Calculated properties

Q: What does r2SCAN0 give for ZnIn2GeO6 in P-3m1 (on the lattice of ZnGa2GeO6)?
A: The calculated minimum direct band gap is 2.404 eV.

Q: What does rev-vdW-DF2 give for LaCuTe in P-6m2 (remark: doubtful)?
A: The mean Fermi velocity ⟨vF⟩ is 3.704 10⁵ m/s.

Q: What does DFT (PBEsol) give for chromium germanide (Cr₃Ge) in Pm3̄n (remark: without LO-TO splitting)?
A: The highest Γ-point phonon frequency is 330 cm-1.

Task: estimate the SevenNet-0 (machine-learned potential) result for GeTe₃ in P4/mmm.
Answer: mean atomic volume 30.0 Å^3/atom

Q: What does r2SCAN meta-GGA give for Cd₂MgSTe₂ in P3m1 (remark: doubtful)?
A: The average ε∞ is 6.153 and the long-wavelength refractive index n∞ averaged over polarisation directions is 2.481.

Task: estimate the HSE06+BSE result for lithium lanthanum sulfide (LiLaS₂) in R3m (remark: doubtful).
Answer: exciton binding energy (lowest direct state) 0.364 eV, lowest optically allowed excitonic transition energy 2.858 eV and refractive index at λ = 589 nm from the Bethe–Salpeter equation 2.626

Q: What does DFT-LDA give for the La-Cu compound LaCu₃ in R3̄m?
A: The calculated Eg is 0.00 eV.

Task: estimate the RS-DDH result for MgZnSe2 in R3m (-3.6% biaxial strain in the (0001) plane, other dimensions held).
Answer: calculated minimum direct band gap 3.148 eV

Task: estimate the HSE06+BSE result for C₂CaN₂Se₂ in C2/c (uniaxially strained by +1.2% along [010]).
Answer: exciton binding energy (lowest direct state) 1.021 eV and refractive index at λ = 589 nm from the Bethe–Salpeter equation 2.192

Task: estimate the HSE06 hybrid DFT result for ordered Ba₀.₂₅Sr₀.₇₅Mg in Im3̄m.
Answer: calculated Eg 0.00 eV

Q: What does DFT (PBEsol) give for scandium tantalum oxide (Sc₆TaO₁₂) in R3̄?
A: The calculated Eg is 0.00 eV.

Q: What does r2SCAN meta-GGA give for C₂Ge₃Pb₅ in R3m (at p = 4 GPa)?
A: The mean atomic volume is 24.9 Å^3/atom.

Q: What does LAK give for Ni2MoWGe4Si4 in C222 (on the lattice of Ti2MoWGe4Si4)?
A: The mean density of states in a window of roughly ±0.4 eV centred on EF is 0.617 states/eV per atom.

Task: estimate the r2SCAN meta-GGA result for sodium thallium iron telluride (NaTlFe₂Te₄) in C2 (remark: doubtful: it relaxed to a cell whose proportions differ from the given one's by over 8%).
Answer: heat of formation -0.34 eV atom⁻¹

Task: estimate the HSEsol result for RuAl2 in Fddd (-0.5% biaxial strain in the (100) plane).
Answer: calculated minimum direct band gap 1.784 eV, total energy per atom referenced to zero strain 1.025 meV per atom and mean in-plane normal stress in the tension-positive convention -2.271 GPa

Q: What does MS2 give for CdGeSe₂ in P4/mmm?
A: The mean density of states in a window of roughly ±0.2 eV centred on EF is 0.088 states/eV per atom.

Task: estimate the r2SCAN+SOC result for Hf2InC in R3m.
Answer: mean density of states in a window of roughly ±0.2 eV centred on EF 0.221 states/eV per atom and mean Fermi velocity ⟨vF⟩ 6.647 10⁵ m/s

Task: estimate the r2SCAN meta-GGA result for Sn2Ge3S2Se3 in R3m (at 1 GPa).
Answer: cell length a 3.949 Å, c lattice constant 52.56 Å, ρ_calc 5.308 g/cm^3, average nearest-neighbor distance 2.667 Å, minimum first-shell distance around S 2.570 Å and longest S–neighbour distance in the first coordination sphere 3.010 Å

Task: estimate the HSE06 hybrid DFT result for the Ti-Rh compound TiRh₅ in Cmmm (at p = 10 GPa) (remark: without LO-TO splitting).
Answer: highest Γ-point phonon frequency 290 cm-1

Task: estimate the PET-OMat-S (machine-learned potential) result for GeSi₂ in I4₁/amd (uniaxially strained by +2% along [100]).
Answer: mean atomic volume 21.6 Å^3/atom

Task: estimate the DFT-LDA result for the Ti-Pt-Pd compound TiPt₆Pd in P4/mmm (at p = 5 GPa).
Answer: mean density of states in a window of roughly ±0.2 eV centred on EF 0.880 states/eV per atom

Task: estimate the r2SCAN meta-GGA result for GaHKP in P3m1.
Answer: lowest zone-center optical phonon frequency (negative if imaginary) 111.3 cm-1, average ε∞ 5.864, long-wavelength refractive index n∞ averaged over polarisation directions 2.422 and birefringence Δn (ne − no) -0.529

Q: What does HSE06+D3 give for GaSBr in C2/m (on the lattice of AlSBr)?
A: The average nearest-neighbor distance is 2.287 Å and the average Ga-site bond length (4 nearest neighbors) is 2.316 Å.

Task: estimate the HSE06+BSE result for BaF₆Si in Fm3̄m.
Answer: exciton binding energy (lowest direct state) 2.041 eV and refractive index at λ = 589 nm from the Bethe–Salpeter equation 1.384

Q: What does DFT (PBEsol) give for ordered Mg₀.₇₅Hg₀.₂₅O in P4̄3m?
A: The direction-averaged hole mass mh (harmonic mean) is 1.215 m_e, the GH is 33.27 GPa, the E_VRH is 90.84 GPa, the elastic stiffness c11 is 134.7 GPa and the elastic stiffness c12 is 101.2 GPa.

Q: What does OFR2 give for the Sr-Ni compound Sr₂Ni₃ in P3̄m1?
A: The mean density of states in a window of roughly ±0.2 eV centred on EF is 0.863 states/eV per atom.

Q: What does r2SCAN meta-GGA give for Al₄BNP₄ in R3m?
A: The heat of formation is -0.55 eV atom⁻¹.

Q: What does r2SCAN-L give for LuN₂OTa in Ima2 (cell parameters taken from LaTaN₂O)?
A: The calculated minimum direct band gap is 2.078 eV.

Q: What does PET-OMat-S (machine-learned potential) give for ordered K₀.₅Li₀.₅InSe₂ in I4̄ (remark: doubtful: it relaxed to a cell whose proportions differ from the given one's by over 8%)?
A: The mean atomic volume is 31.7 Å^3/atom.

Task: estimate the MACE-MPA-0 (machine-learned potential) result for cubic perovskite FeO₃Sr (uniaxially strained by +3% along [001]).
Answer: mean atomic volume 12.2 Å^3/atom

Q: What does rVV10 give for 1T-Se₂Ti?
A: The mean atomic volume is 22.4 Å^3/atom.
When it is measured, the volume is 21.80 Å³/atom (diffraction).

Task: estimate the LAK result for ordered MgSn₀.₅Si₀.₅As₂ in I4̄.
Answer: heat of formation -0.38 eV atom⁻¹